## GaAlS3 (space group Cc), -0.75% biaxial strain in the (001) plane
DFT (PBEsol) results
volume: 21 Å^3/atom

## Ti5NbN6 (space group P-3m1)
DFT (r2SCAN) results
lattice parameter a: 3.009 Å
unit-cell parameter c: 14.88 Å
crystallographic density D_x: 5.922 g/cm^3
average distance from each atom to its closest neighbor: 2.124 Å
minimum first-shell distance around Ti: 2.104 Å
longest Ti bond length in the first coordination shell: 2.128 Å

## ScZn2SbO6 (space group Fm-3m)
DFT (r2SCAN) results
remark: doubtful: it includes the strain energy of another functional's geometry
formation enthalpy: -1.5 eV atom⁻¹

## Li8HfO6 (space group R-3), +1.2% biaxial strain in the (11-20) plane
PET-OMAD-S+D3(BJ) (machine-learned potential) results
strain energy per atom: 1.569 meV/atom
mean in-plane stress σ_∥ (positive = tensile): 2.465 GPa

## InGaN2 (space group Pmn21), +2% uniaxial strain parallel to [010]
RPBE results
calculated band-gap energy: 0.4 eV
expt.: In0.5Ga0.5N (alloy, wurtzite, P63mc): band gap = 1.75 eV (film, 295 K, optical absorption)

## WMo (space group Cmmm), -2% biaxial strain in the (010) plane
PET-OMat-S (machine-learned potential) results
remark: without LO-TO splitting
highest phonon wavenumber at q = 0 (without LO–TO splitting): 255 cm^-1

## FeHg13 (space group C2/m)
DFT (PBE) results
density of electronic states g(E) within roughly 0.4 eV on either side of the Fermi level: 0.398 states/eV per atom
electron spin polarization in an energy window around E_F: -33.00 %
largest local spin magnetic moment μ_spin: 2.654 μ_B

## SnGeSi6 (space group R3m)
DFT (LDA) results
calculated smallest valence-to-conduction band gap at the same k-point: 0.185 eV

## MnFePtPd5 (space group Pmmm), on the lattice of MnFePtNi5
DFT (PBE) results
remark: doubtful
net magnetic moment μ: 0.5 μB/atom

## TaTe2 (space group R-3m)
DFT (LDA) results
formation enthalpy: -0.3 eV atom⁻¹

## TiZr3O8 (space group I4/mmm), pressure: 6 GPa
hybrid DFT (HSE06) results
calculated band-gap energy: 3.4 eV

## O'3-NaNiO2 (space group C2/m)
DFT (PBE) results
remark: not the ground state
crystallographic density D_x: 4.608 g/cm^3
average distance from each atom to its closest neighbor: 2.024 Å
lattice parameter a: 5.466 Å
unit-cell edge length b: 2.865 Å
unit-cell parameter c: 5.611 Å
β (conventional cell): 111.2 degrees
expt.: density = 4.72 g/cm³ (monoclinic low-temperature form), a = 5.321, b = 2.844, c = 5.582 Å (powder diffraction, on the paper's own axes)

## SiGe (space group Pmma), +1% biaxial strain in the (010) plane
GFN1-xTB (tight binding) results
softest optical mode frequency at q = 0 (negative if unstable): 86.66 cm^-1

## B1 NbC, biaxially strained by +0.75% in the (001) plane
DFT (PBE) results
volume: 11 Å^3/atom
expt.: unstrained NbC (Fm-3m): volume = 11.16 Å³/atom (diffraction)

## HfTiSe4 (space group P21/m)
DFT (PBEsol) results
θ_D from elastic constants: 253.6 K

## C (space group Fmmm), +1% uniaxial strain parallel to [100]
GFN1-xTB (tight binding) results
volume: 9 Å^3/atom
expt.: unstrained C (Fmmm): volume = 8.74 Å³/atom (diffraction)

## Sc3InN4 (space group R-3m), at 20 GPa
DFT (PBEsol) results
lattice parameter a: 3.123 Å
unit-cell parameter c: 30.21 Å
crystallographic density D_x: 5.968 g/cm^3
average distance from each atom to its closest neighbor: 2.186 Å
minimum first-shell distance around Sc: 2.166 Å
longest Sc bond length in the first coordination shell: 2.196 Å

## MgGeN2 (space group R3m), biaxially strained by -1% in the (0001) plane
DFT (LDA) results
calculated band-gap energy: 0.2 eV
expt.: MgGeN2 (Pna21): band gap = 4.28 eV (film, optical transmittance)

## Ge7Si (space group P3m1)
PET-OMAD-S (machine-learned potential) results
volume: 22 Å^3/atom

## ZrTiO4 (space group Pmma), -4.5% biaxial strain in the (001) plane
rigid-ion Morse (force field) results
volume: 13 Å^3/atom

## Ta8CN7 (space group Pm), +3% uniaxial strain parallel to [100]
PET-MAD-S 1.6 (machine-learned potential) results
volume: 13 Å^3/atom

## ZrW2TiSi4 (space group Pm), biaxially strained by +0.75% in the (001) plane
DFT (PBE) results
calculated band-gap energy: 0.0 eV

## TaWO4 (space group P-421m), +3% strain along the [100] axis, no transverse cell relaxation
PET-OMat-S (machine-learned potential) results
strain energy per atom: 9.167 meV/atom
uniaxial normal stress (compression negative): 7.654 GPa

## melilite-type Ba2CdGe2O7, in the Ba2ZnGe2O7 lattice
AM05 results
m_e*: 0.38 m_0

## In2O3 (space group P3121), biaxially strained by +0.5% in the (11-20) plane
MACE-MPA-0 (machine-learned potential) results
strain energy per atom: 0.457 meV/atom
mean in-plane stress σ_∥ (positive = tensile): 1.138 GPa

## CuOsCa2O6 (space group Fm-3m)
DFT (r2SCAN) results
remark: doubtful
volume: 12 Å^3/atom

## LiAgCl2 (space group P3m1)
DFT (PBE) results
bulk modulus B: 24 GPa

## CuInTe2 (space group R3m), biaxially strained by +0.8% in the (0001) plane
DFT (PBEsol) results
lattice parameter a: 4.381 Å
unit-cell parameter c: 21.40 Å
crystallographic density D_x: 6.072 g/cm^3
average distance from each atom to its closest neighbor: 2.623 Å
minimum first-shell distance around Te: 2.568 Å
longest Te bond length in the first coordination shell: 2.860 Å
expt.: unstrained CuInTe2 (I-42d): density = 6.02 g/cm³ (298 K)

## ZrGeO4 (space group P-4m2), pressure: 12 GPa
HSE06@PBE results
calculated smallest valence-to-conduction band gap at the same k-point: 2.823 eV

## TiTa2NbRu4 (space group Cmmm)
PET-OMAD-S (machine-learned potential) results
remark: without LO-TO splitting
highest phonon wavenumber at q = 0 (without LO–TO splitting): 253 cm^-1

## SnAs2CSe5 (space group P3m1)
rev-vdW-DF2 results
formation enthalpy: 0.3 eV atom⁻¹

## SnHf3O8 (space group Cmmm)
DFT (PBE) results
calculated smallest valence-to-conduction band gap at the same k-point: 2.712 eV